crystal & space group & case & functional & energy of formation [eV/atom] & lab value \\
\hline
α-CaSiN$_{2}$ & - & - & HSE & -1.3 & - \\
Ti$_{8}$N$_{8}$H & No. 216 & spin-unpolarized & r²SCAN & -1.7 & - \\
Li$_{2}$PtSb & No. 216 & - & r²SCAN & -0.7 & - \\
Si2H2S3 & P-421c & - & r2SCAN+rVV10 & -0.5 & - \\
ZrSb & No. 198 & - & r²SCAN & -0.8 & - \\
PN$_{9}$S & No. 14 & - & r2SCAN+rVV10 & 0.5 & - \\
ScMg$_{2}$Ag & No. 225 & - & r²SCAN & -0.1 & - \\
TlScO2 & Pmmn & - & rev-vdW-DF2 & -2.6 & - \\
Pt$_{2}$Te & No. 194 & - & r2SCAN+rVV10 & -0.2 & - \\
TiNi$_{27}$Si$_{26}$ & No. 221 & - & r²SCAN & -0.3 & - \\
Ga$_{2}$Al$_{4}$O$_{9}$ & No. 165 & - & r2SCAN+rVV10 & -3.0 & - \\
B2 ZrCo & - & - & r²SCAN & -0.3 & formation enthalpy -71.6 kJ/mol (298 K, direct synthesis calorimetry) \\
Tl$_{2}$PbS$_{2}$ & No. 164 & - & r2SCAN+rVV10 & -0.5 & - \\
scheelite-type CaMoO4 & I41/a & - & HSE & -2.5 & formation enthalpy -1546 kJ/mol (298 K, Kubaschewski's thermochemical tables) \\
In$_{5}$P$_{3}$Te$_{3}$ & No. 25 & - & HSE & -0.4 & - \\
HfZr$_{2}$N$_{4}$ & No. 63 & - & r2SCAN+rVV10 & -1.9 & - \\